DFT results

compound, space group, case, method, remark, result, experiment
Ni3Te2Se4(010) slab, C2/m, 5.5 Å film, HSE06, doubtful: it includes the strain energy of another functional's geometry, surface energy σ 0.51 J m-2, -
RuIrCu2Al8, P422, "neutral iridium vacancy defect (Vac_{Ir}), 48-atom cell, from the pure elements", TM, doubtful: it includes the strain energy of another functional's geometry, ΔEf 2.43 eV, -
BaRhAl6, P4/mmm, "gallium-for-aluminum substitution (Ga_{Al}) (next to 5 Al), 1 in 24", PBEsol, -, energy of substitution -0.54 eV, -
ZrSnS4, Imma, -, optB88-vdW, -, calculated energy band gap 0.24 eV, -
Mg3MnO4(100) slab, I4/mmm, 6.4 Å film, BEEF-vdW, not the ground state, total magnetic moment per atom 0.62 Bohr magnetons per atom, -
HfTi2C2, R-3m, -, SevenNet-l3i5 (machine-learned potential), -, min. optical phonon freq. at Γ (imag. as negative) 156.9 1/cm, -
Co2ZrSi2, I4/mmm, "sodium-for-zirconium substitution (Na_{Zr}), 1 in 5", LDA, -, DOS near EF (about ±0.4 eV) 0.563 states/eV per atom, -
ordered Hf0.5Ti0.5Si, C2, -, r²SCAN, -, polycrystalline shear wave velocity 3.648 km s⁻¹; elastic-constant Debye temperature TD 478.9 K, -
YScAlInN4, Cm, "carbon-for-nitrogen substitution (C_{N}) (next to 2 Al, 1 In, 1 Sc and 2 Y), 1 in 16", MACE-MPA-0 (machine-learned potential), -, energy of substitution 2.82 eV, -
Ti3MnRh2, P4/mmm, "tungsten-for-titanium substitution (W_{Ti}) (14-fold site), 1 in 12", r²SCAN+SOC, -, energy of substitution 1.69 eV, -
MoO2(311) slab, Fm-3m, 8.9 Å film, r²SCAN, -, surface energy σ 2.11 J m-2, -
Rh4NiSi2, R-3m, "neutral Rh vacancy (5-fold site), 28-atom cell, from the pure elements", r²SCAN+rVV10, -, ΔEf 0.55 eV, -
Bi4S3O3, Cc, -, DD-RSH-CAM, -, calculated energy band gap 2.03 eV, -
CsRbIn2As2O, Cm, -, MACE-MPA-0 (machine-learned potential), -, polycrystalline shear wave velocity 1.649 km s⁻¹; elastic-constant Debye temperature TD 176.3 K, -
Cd2Ga8Sb8TeS, Pm, -, LDA, -, calculated energy band gap 0.00 eV, -
Mg2V2O7, C2/m, "neutral oxygen vacancy defect (Va_{O}) (2-fold site), 33-atom cell", r²SCAN, -, net spin magnetisation per cell 2 μ_B; highest spin magnetic moment among all atomic sites 0.658 μ_B, -
LiHTe, Pmc21, "(110) surface, 7.4 Å film", HSE06, -, EA 1.98 eV, -
InPd4Bi3, Imm2, -, PBEsol, -, volume 21.4 A^3/atom, -
Si2Sb2TeS5, P1, -, rev-vdW-DF2, -, mean shortest distance from S to any other atom 2.159 Å, -
2H-NbSe2, P63/mmc, "Hf substituting for Nb, 1 in 8", r²SCAN+D3(BJ), "doubtful: the cells may differ in a second way, such as a distortion that only some of them made, so their differences needn't come from the stated change", energy of substitution -0.81 eV, -
MgHg2Zn2Te5, R3m, "Ga substituting for Hg (site 1 of 2), 1 in 8", r²SCAN+SOC, doubtful: it includes the strain energy of another functional's geometry, energy of substitution 0.47 eV, -
TiNbMoS6, -, nanosheet, WC, doubtful: it includes the strain energy of another functional's geometry, formation enthalpy -1.04 eV atom⁻¹, -
Cr2MoVO6, R3, "neutral vanadium vacancy defect (Va_{V}), 40-atom cell, from the pure elements", HSE06, doubtful: it includes the strain energy of another functional's geometry, ΔEf 4.62 eV, -
Ca6PdSb2, P-62m, "Sn substituting for Sb, 25% Sn", r²SCAN, -, a 8.325 Å; lattice constant c 4.552 Å; average of the 9 shortest interatomic distances from the doping site 3.314 Å; relative variation of the volume per atom 0.567 %, -
Ni3Sb, I4/mmm, "(100) surface, 3.7 Å film", r²SCAN, -, work function 4.55 eV, -
ScRh2Si, I4/mmm, "(100) surface, 8.2 Å film", HSE06, -, calculated energy band gap 0.00 eV, -
Zn3WN4, Pmn21, -, r²SCAN, -, a 6.514 Å; unit-cell edge length b 5.635 Å; lattice constant c 5.308 Å, "a = 6.56, b = 5.681, c = 5.324 Å (synchrotron powder XRD, on the paper's own axes)"
BeCd3Zn2Te6, P1, "neutral tellurium vacancy defect (Vac_{Te}) (site 4 of 6), 24-atom cell", LAK, -, calculated widest gap in the density of states around EF 1.550 eV; calculated E_gap (HOMO-LUMO) 1.550 eV, -
Pd5Zn, P-62m, "neutral palladium vacancy defect (Vac_{Pd}) (next to 10 Pd and 2 Zn), 36-atom cell", r²SCAN, -, DOS near EF (about ±0.4 eV) 1.193 states/eV per atom, -
Ni12Sn3Bi, P4/mmm, "zinc-for-nickel substitution (Zn_{Ni}) (site 3 of 5), 4.17% Zn", r²SCAN, -, DOS near EF (about ±0.4 eV) 0.627 states/eV per atom, -
YNi2Zn, Pmma, -, MACE-MPA-0 (machine-learned potential), -, bulk modulus B 92 GPa, -
Rh5PdSe8, F222, "iodine-for-selenium substitution (I_{Se}) (next to 1 Pd and 3 Rh), 1 in 16", PBEsol, -, a 10.30 Å; unit-cell edge length b 10.30 Å; lattice constant c 10.33 Å; average of the 4 shortest interatomic distances from the doping site 2.603 Å; relative variation of the volume per atom 1.519 %, -